First-principles data

In the lab, C1 O2 (Pa-3) shows a volume of 14.82 Å³/atom (150 K, diffraction).
Q: What does PET-OMAD-S (machine-learned potential) give for C1 O2 (Ima2, no. 46)?
A: The V/N is 9.2 A^3/atom.

When unstrained InN (P63mc) is measured, the volume is 15.39 Å³/atom (diffraction).
Q: What does GFN1-xTB (tight binding) give for wurtzite InN (P63mc) (+3% biaxial strain in the (0001) plane)?
A: The V/N is 18.0 A^3/atom.